Calculated properties

Task: estimate the rVV10 result for Pd₃Si (Pnma).
Answer: lattice parameter a 5.915 angstrom, b-axis lattice constant 7.671 angstrom and c-axis lattice parameter 5.357 angstrom
When Pd3Si (Pnma) is measured, a = 5.735, b = 7.555, c = 5.26 Å (diffraction, on the paper's own axes).